Simulation summary

[hybrid DFT (HSE06)] monoclinic Ga₂SSe₂ (Cm): computed band gap = 1.6 eV
[DD-r2SCANH] tetragonal MgZnO₂ (P4̄m2), 5 GPa: computed band gap = 5.0 eV; vs experiment: MgZnO2 (alloy, P63mc): band gap 4.5 eV (film)